Computed values

Task: estimate the HSE06 result for Fr2KGdCl6 [Fm-3m].
Answer: calculated smallest valence-to-conduction band separation at the same k-point 6.35 eV and calculated band gap including spin-orbit coupling 6.21 eV

Task: estimate the HSE06 result for VS2Cl2 [C2/m].
Answer: calculated smallest valence-to-conduction band separation at the same k-point 2.66 eV

Task: estimate the HSE06 result for LuFe2O4 [C2/m].
Answer: calculated smallest valence-to-conduction band separation at the same k-point 0.66 eV
In experiments on LuFe2O4 (R-3m), the band gap is 0.5 eV (optical spectroscopy).

Task: estimate the HSE06 result for ScBr3 [R-3].
Answer: calculated smallest valence-to-conduction band separation at the same k-point 4.38 eV, calculated band gap including spin-orbit coupling 4.00 eV and calculated spin-orbit-corrected direct band-gap energy 4.30 eV
Experimentally, it has an optical gap of 3.5 eV (p to d band edge, approximate, optical absorption).

Q: What does HSE06 give for NaLa2IrO6 [P21/c]?
A: The calculated smallest valence-to-conduction band separation at the same k-point is 1.67 eV.

Q: What does HSE06 give for SrAg2CuCl6 [P1]?
A: The calculated smallest valence-to-conduction band separation at the same k-point is 1.84 eV.

Q: What does HSE06 give for Ra2EuTeO6 [Fm-3m]?
A: The calculated smallest valence-to-conduction band separation at the same k-point is 0.90 eV.

Task: estimate the HSE06 result for BaSr2TeO6 [R-3].
Answer: calculated smallest valence-to-conduction band separation at the same k-point 5.39 eV, calculated band gap including spin-orbit coupling 4.98 eV and calculated spin-orbit-corrected direct band-gap energy 5.40 eV
Experiment gives BaSr2TeO6 (phase not stated) an optical gap of 5.17 eV (powder, doped with Dy3+, x = 0.06, diffuse reflectance Tauc plot).

Q: What does r2SCAN+U+rVV10 give for Fr2NiBr5 [I4mm]?
A: The calculated smallest valence-to-conduction band separation at the same k-point is 0.49 eV and the calculated band gap including spin-orbit coupling is 0.13 eV.

Task: estimate the HSE06 result for Mg2ICl3 [P-3m1].
Answer: calculated smallest valence-to-conduction band separation at the same k-point 5.80 eV, calculated band gap including spin-orbit coupling 5.48 eV and calculated spin-orbit-corrected direct band-gap energy 5.54 eV

Q: What does HSE06 give for CaSb2F12 [P-1]?
A: The calculated smallest valence-to-conduction band separation at the same k-point is 7.47 eV, the calculated band gap including spin-orbit coupling is 7.47 eV and the calculated spin-orbit-corrected direct band-gap energy is 7.47 eV.

Task: estimate the HSE06 result for SrAuSbTe3 [P21/m].
Answer: calculated smallest valence-to-conduction band separation at the same k-point 0.99 eV, calculated band gap including spin-orbit coupling 0.65 eV and calculated spin-orbit-corrected direct band-gap energy 0.81 eV

Q: What does HSE06 give for K2ScPuTe4 [P2/m]?
A: The calculated smallest valence-to-conduction band separation at the same k-point is 1.68 eV.

Task: estimate the HSE06 result for Cs2AcNpSe4 [P2/m].
Answer: calculated smallest valence-to-conduction band separation at the same k-point 1.88 eV

Task: estimate the HSE06 result for Cs6ZnFeO5 [Cm].
Answer: calculated smallest valence-to-conduction band separation at the same k-point 2.63 eV

Task: estimate the HSE06 result for Cs2HgGeS4 [C2].
Answer: calculated smallest valence-to-conduction band separation at the same k-point 3.23 eV, calculated band gap including spin-orbit coupling 3.14 eV and calculated spin-orbit-corrected direct band-gap energy 3.21 eV